DFT results

* KBrF2 (P63/mmc): DFT-HSE06 calculated minimum direct energy gap 4.355 eV, hole effective mass (harmonic mean over directions) 2.276 m_0, elastic modulus C11 22.99 GPa, elastic modulus C12 10.55 GPa, elastic modulus C13 14.31 GPa, elastic modulus C33 34.03 GPa
* ScZnAlO4 (scandium zinc aluminum oxide) (Imma, orthorhombic), with the lattice vectors of ScZnGaO4: evGW0@r²SCAN calculated minimum direct energy gap 5.613 eV
* InAl2N3 (indium aluminum nitride) (P3m1, trigonal), uniaxially strained by -1% along [0001]: DFT-HSE06 calculated minimum direct energy gap 2.414 eV
* Li2ZnSiS2Se2 (C2, monoclinic): DFT-r2SCAN calculated minimum direct energy gap 2.846 eV
* hexagonal magnesium boron nitride, (11-20) plane strained biaxially by +1%: DFT-HSE06 calculated minimum direct energy gap 2.594 eV, ΔE vs. the undeformed cell 1.298 meV per atom, average in-plane stress (tensile positive) 1.988 GPa
* GaB2N2P (I-4m2, tetragonal): DFT-HSE06 calculated minimum direct energy gap 1.961 eV
* Ba2HfS2Se2 (I4/mmm, tetragonal): DFT-HSE06 calculated minimum direct energy gap 1.436 eV
* zinc-blende ZnS (F-43m), +2% biaxial strain in the (110) plane, other dimensions held: DD-PBE0 calculated minimum direct energy gap 3.128 eV [lab value: unstrained ZnS (zincblende, F-43m): band gap = 3.54 eV (300 K, direct)]
* Ba2YAg5S6 (barium yttrium silver sulfide) (C2/m, monoclinic): DFT-HSE06 calculated minimum direct energy gap 2.297 eV
* InGa2AlSb4 (indium gallium aluminum antimonide) (Amm2, orthorhombic), (100) plane strained biaxially by -3%: DFT-r2SCAN calculated minimum direct energy gap 0.412 eV
* AsOF (P-1): v2-sregTM calculated minimum direct energy gap 3.878 eV
* Li2LuO6I (R-3), at 8 GPa: DFT (LDA) calculated minimum direct energy gap 3.472 eV
* GaAl2N3 (gallium aluminum nitride) (P-3m1, trigonal), at 2 gigapascals: DFT-r2SCAN calculated minimum direct energy gap 4.839 eV [lab value: GaAl2N3 (alloy, P63mc): band gap = 4.87 eV (film, optical transmittance and reflectance)]
* ZrRuBr6 (zirconium ruthenium bromide) (P31m, trigonal): DFT-HSE06 calculated minimum direct energy gap 2.879 eV
* Be3Hg2SSe4 (R3m, rhombohedral): DFT-HSE06 calculated minimum direct energy gap 0.766 eV, hole effective mass (harmonic mean over directions) 0.333 m_0
* TlCu2InCl6 (R-3), at 1 GPa: DFT-HSE06 calculated minimum direct energy gap 3.078 eV
* Ca2MgO3 (calcium magnesium oxide) (P-3m1, trigonal): DFT-HSE06 calculated minimum direct energy gap 6.005 eV
* In3GaSe4 (R3m): RS-DDH calculated minimum direct energy gap 1.156 eV
* InAl3As2Sb2 (R3m, rhombohedral): DFT (LDA) calculated minimum direct energy gap 0.468 eV
* Mg2H2O3 (P-3m1), -3% uniaxial strain along [11-20]: r²SCAN+D3(BJ) calculated minimum direct energy gap 4.882 eV
* yttrium sesquisulfide (C2/m, monoclinic): LAK calculated minimum direct energy gap 2.589 eV [lab value: Y2S3 (monoclinic, P21/m): band gap = 2.58 eV]
* SrZn2N2 (strontium zinc nitride) (P-3m1, trigonal): PBEsol+D3(BJ) calculated minimum direct energy gap 0.494 eV [lab value: band gap = 1.6 eV (powder)]
* magnesium selenide (Pmmn, orthorhombic): M08-HX calculated minimum direct energy gap 5.537 eV [lab value: MgSe (zinc blende, F-43m): band gap = 4.05 eV (300 K)]
* HgIn4Sb4S (R3m, rhombohedral), uniaxially strained by -1% along [1-100]: HSE12 calculated minimum direct energy gap 0.333 eV, ΔE vs. the undeformed cell 0.732 meV per atom, uniaxial tensile stress (negative in compression) -0.693 GPa